Calculated properties

1. MnSb₂V (P-3m1): DFT-r2SCAN mean density of states in a window of roughly ±0.2 eV centred on EF 0.636 states/eV per atom, average Fermi velocity 3.597 10⁵ m/s, spin polarization ratio near the Fermi energy 39.22 %, maximum site-projected spin moment 3.594 μB
2. InVTe2Se2 (P-6m2): PBE+D3(BJ) theoretical density 6.708 g/cm3, mean NN distance 2.735 angstrom, lattice constant a 3.713 angstrom, cell parameter along the c axis 12.00 angstrom, average distance from the Te site to its 3 nearest neighbors 2.717 angstrom
3. rubidium trisulfide (Rb₂S₃) (Cmc2₁), in the Cs₂S₃ lattice: PET-MAD-S 1.6 (machine-learned potential) (remark: without LO-TO splitting) highest phonon wavenumber at q = 0 (without LO–TO splitting) 452 cm⁻¹
4. B₄Ta₃V (Pm): PET-OMat-S (machine-learned potential) bulk modulus B 277 GPa
5. C₅Ta₈ (R-3m): SevenNet-0 (machine-learned potential) bulk modulus B 277 GPa
6. Hf2Ta3MoC6 (Cm): DFT-r2SCAN (remark: doubtful: it includes the strain energy of another functional's geometry) E_form -0.75 eV atom⁻¹
7. Sr2GaSbO6 (Fm-3m), -1% biaxial strain in the (110) plane: DFT-PBEsol electron effective mass m* 0.21 m₀
8. Ag₂Co₃Ru (Pmmm), in the RuCo₃Ni₂ lattice: DFT-PBEsol mean density of states in a window of roughly ±0.2 eV centred on EF 0.995 states/eV per atom, spin polarization ratio near the Fermi energy -40.22 %, maximum site-projected spin moment 1.612 μB
9. TaVO5 (I4mm): DFT-PBE V/N 17.4 Å³/atom; vs measured: TaVO5 (Pnma): volume = 16.19 Å³/atom (diffraction)
10. CNb₂Si (Pmc2₁): PET-OMAD-S (machine-learned potential) (remark: without LO-TO splitting) highest phonon wavenumber at q = 0 (without LO–TO splitting) 580 cm⁻¹
11. indium monosulfide (InS) (R3m): HSEsol calculated VBM–CBM gap 1.36 eV; vs measured: InS (orthorhombic, Pnnm): band gap = 2.11 eV (single crystal, 10 K, optical absorption)
12. Mo2GaC MAX phase (P63/mmc), -3.6% biaxial strain in the (11-20) plane: DFT-r2SCAN relative change in the (11-20) interplanar spacing 4.198 %
13. C₂Na₂Pd (P-3m1): DFT (LDA) electron effective mass m* 0.20 m₀
14. O₅SbTa (I4mm): optB86b-vdW electron effective mass m* 0.94 m₀
15. FeMnNi (Cm), uniaxially strained by -0.75% along [010]: SevenNet-0 (machine-learned potential) strain energy 0.600 meV per atom, uniaxial stress σ (positive in tension) -2.501 GPa
16. Ge₃Hf₃N₈ (P-6): DFT (LDA) hole eff. mass (directional harmonic avg.) 1.224 m₀